Simulation summary

We ran PBEsol on the (001) facet of rocksalt potassium chloride (film thickness 15.6 Å) and found that its electron affinity is 1.2 eV. As measured, KCl (Fm-3m) has an electron affinity of 0.4 eV.
When the (010) surface of Cd3SSeTe (Imm2) (6.6 Å film) is calculated with PW91, the electron affinity is 4.2 eV.
When the (100) facet of SrZrO3 (SZO) (Pnma, no. 62) (film thickness 8.7 Å) is calculated with HSE06@PBE, the electron affinity is 1.7 eV.
When a 2D slab of MgCdCl4 is calculated with revPBE+D3, the electron affinity is 3.3 eV.
When the (11-20) surface of NiTeSe (P3m1) (3.7 Å film) is calculated with revPBE, the electron affinity is 4.4 eV.
When the (11-20) facet of GaAl2Sb3 (P3m1, no. 156) (film thickness 8.8 Å) is calculated with PBE+D3, the electron affinity is 4.0 eV.
We ran AM05 on the (001) surface of PbCrO4 (P21/c) (6.9 Å film) (remark: doubtful) and found that its electron affinity is 5.2 eV.
We ran vdW-DF-C09 on the (110) facet of Sc3In2N5 (I4/mmm, no. 139) (film thickness 4.5 Å) and found that its electron affinity is 3.4 eV.
We ran LDA on a (100)-oriented film of HfO2 (hafnia) (slab thickness of about 9 Å) and found that its electron affinity is 2.1 eV.
When a (110)-oriented film of SnPtTe4 (≈11-Å-thick layer, film plane {100} in the underlying cubic frame, outermost Pt exchanged for Hf) is calculated with BLYP, the electron affinity is 4.3 eV.
When a 2D slab of α-germanium selenide (Pnma, no. 62) (thickness 1 layer) is calculated with LDA, the electron affinity is 3.7 eV. Experiment gives GeSe (Pnma) an electron affinity of 4.27 eV (ionisation energy less the band gap).
When the (0001) surface of rhombohedral Sb (R-3m) (3.7 Å film) is calculated with PBEsol, the electron affinity is 4.2 eV.
When a 2D slab of Ga4Te2SeS (Cm, no. 8) (2-layer) is calculated with PBE+D3(BJ) (remark: doubtful), the electron affinity is 4.1 eV.
We ran r2SCAN on the (11-20) facet of Zn4S3Te (P3m1, no. 156) (film thickness 7.8 Å) and found that its electron affinity is 3.2 eV.
When the (110) surface of α-CsCl (Pm-3m) (23.0 Å film) is calculated with r2SCAN, the electron affinity is 0.4 eV.
When the (010) surface of Na3AlGeSe (Ima2) (20.6 Å film) is calculated with PBEsol+D3(BJ), the electron affinity is 1.6 eV.
When the (10-10) facet of MgCaO2 (R-3m, no. 166) (film thickness 5.5 Å) is calculated with PBEsol, the electron affinity is 2.3 eV.
We ran HSE06@PBE on the (010) surface of GeSiO4 (P21212) (4.7 Å film) and found that its electron affinity is 3.4 eV.
We ran HSE06@PBE on the (100) facet of K2NiF4-type Ba2ZrS4 (film thickness 7.4 Å) and found that its electron affinity is 2.9 eV.
We ran WC on the (100) facet of theta-aluminum oxide (film thickness 17.4 Å) and found that its electron affinity is 2.8 eV. Measurements on Al2O3 (phase not stated) find an electron affinity of 1.92 eV.
We ran HSE06@PBE on the (100) facet of GaAl4P5 (Imm2, no. 44) (film thickness 3.9 Å) and found that its electron affinity is 3.4 eV.
When the (11-20) facet of Mg2PCl (P-6m2, no. 187) (film thickness 11.2 Å) is calculated with PBE, the electron affinity is 3.3 eV.
We ran PBEsol on the (110) surface of rock-salt LiCl (Fm-3m) (10.7 Å film) and found that its electron affinity is 1.5 eV.
We ran r²SCAN+rVV10 on a 2D slab of In3GaTe4 (Pm, no. 6) (2-layer) (remark: doubtful) and found that its electron affinity is 4.1 eV.